Simulation summary

crystal  space group  system  functional  result  measured
HgIn  R-3m  (01-12) surface  PBE  work function 3.9 eV  -
ZrCoSn  Pnma  -  r2SCAN  density 8.03 g/cm³; energy above competing phases 53 meV/atom; cohesive energy 4.97 eV/atom; states at Fermi level 0.37 per eV per atom  -
Pt<sub>2</sub>ZrIn  Fm-3m  (331) facet  r2SCAN  work function 4.3 eV  -
Tl2MoS4  I-42m  -  r2SCAN+rVV10  energy of formation -0.5 eV per atom  -
thenardite-type Ag<sub>2</sub>SO<sub>4</sub>  -  -  r2SCAN+D4  volume 13 Å³ per atom  volume = 13.40 Å³/atom (diffraction)
KPt  P6<sub>3</sub>/mmc  -  PBE  volume 32 Å³ per atom  -
RhIrGa2  Fm-3m  (110) surface  PET-MAD, on a structure that it relaxed and DFT didn't  adsorption energy of N by a learned potential, which relaxed the structure 0.69 eV; adsorption energy of O by a learned potential, which relaxed the structure 0.49 eV; adsorption energy of N less that of O by a learned potential, which relaxed the structure 0.20 eV  -
Rb<sub>2</sub>Mg<sub>3</sub>O<sub>4</sub>  Ibam  -  r2SCAN  density 3.50 g/cm³; energy above competing phases 81 meV/atom; cohesive energy 4.26 eV/atom  -
LuOF  R-3m  -  HSE06  calculated least direct gap 6.95 eV  -
10 µm thick 4H-C layer doped at 1 × 10¹⁶ cm⁻³  -  -  Golden-rule ionisation rates on PBE orbitals with energies corrected to HSE06  holes' ionisation threshold 7.98 eV  -
ZnIr<sub>2</sub>Se<sub>4</sub>  Fd-3m  -  HSE06  calculated least direct gap 1.69 eV  -
Sr<sub>3</sub>Pd<sub>2</sub>As<sub>2</sub>  C2/m  (001) facet  r2SCAN  surface energy 0.6 J/m²  -
HfPd  Cmcm  -  r2SCAN  energy of formation -0.7 eV per atom  formation enthalpy = -134.8 kJ/mol (high-temperature mixing calorimetry at 1400 K)
Si: silicon with 2 C added and 4 Si removed, in charge state −2, structure 059291  -  -  Ours   (PBEsol)  energy from the start -2.12 eV  -
SrAl<sub>2</sub>Te<sub>4</sub>  I422  -  r2SCAN+rVV10  net moment 0.0 μB per atom  -
PbHfSe<sub>3</sub>  Pnma  -  r2SCAN+rVV10  energy of formation -1.2 eV per atom  -
Pb<sub>4</sub>OF<sub>6</sub>  P-43m  -  r2SCAN  net moment 0.0 μB per atom  -
La2AlGe  I-4m2  -  PBE  density 5.61 g/cm³; energy above competing phases 43 meV/atom; cohesive energy 4.54 eV/atom; states at Fermi level 0.79 per eV per atom  -
Sc<sub>3</sub>AlN  Pm-3m  -  r2SCAN  density 3.42 g/cm³; energy above competing phases -81 meV/atom; cohesive energy 5.29 eV/atom; states at Fermi level 0.48 per eV per atom  -
CuFeInO<sub>4</sub>  Cm  -  r2SCAN+U  volume 12 Å³ per atom  -
RbSbF6  R-3  -  r2SCAN+rVV10  hole mass in the heaviest direction 35.61 mₑ; holes' distance to the next band at their edge 0.10 eV; electrons' least distance to the next band, among the states near their edge 5.00 eV; holes' least distance to the next band, among the states near their edge 0.00 eV  -
Ca in a 10 nm thick Ga<sub>18</sub>In<sub>18</sub>N<sub>36</sub> layer  -  -  VASP (HSE06 on PBE+U geometries)  level above the valence edge 0.5262 eV; log10 of the SRH lifetime -6.94 s; log10 of the internal quantum efficiency at 10 A/cm² 1.68 %  -
CsRh2Pb2  I4/mmm  -  PBE  density 8.34 g/cm³; energy above competing phases 87 meV/atom; cohesive energy 3.65 eV/atom; states at Fermi level 0.52 per eV per atom  -
InAlF6  R-3  -  r2SCAN+rVV10, averaged at 300 K  mean hole mass 6.41 mₑ  -
Ruddlesden-Popper Ba2ZrO4  I4/mmm  -  HSE06  calculated least direct gap 4.79 eV  -
Cs<sub>2</sub>KYF<sub>6</sub>  Fm-3m  -  HSE06  calculated band gap 8.8 eV  -
ScAg2In  Fm-3m  -  r2SCAN+rVV10  density 8.27 g/cm³; energy above competing phases -46 meV/atom; cohesive energy 3.65 eV/atom; states at Fermi level 0.37 per eV per atom  -
LiY<sub>2</sub>Ru  Amm2  (011) facet  r2SCAN+rVV10  surface energy 0.9 J/m²  -
Pt<sub>3</sub>TlGa<sub>2</sub>  P6/mmm  -  PBE  calculated band gap 0.0 eV  -
HfPtGe  Pnma  (112) facet  r2SCAN  surface energy 1.7 J/m²  -
CmRu2C2  Fddd  -  r2SCAN  density 11.51 g/cm³; energy above competing phases 63 meV/atom; cohesive energy 6.43 eV/atom; states at Fermi level 0.50 per eV per atom  -
SrNiTeO<sub>6</sub>  P312  -  r2SCAN+U  energy of formation -1.7 eV per atom  -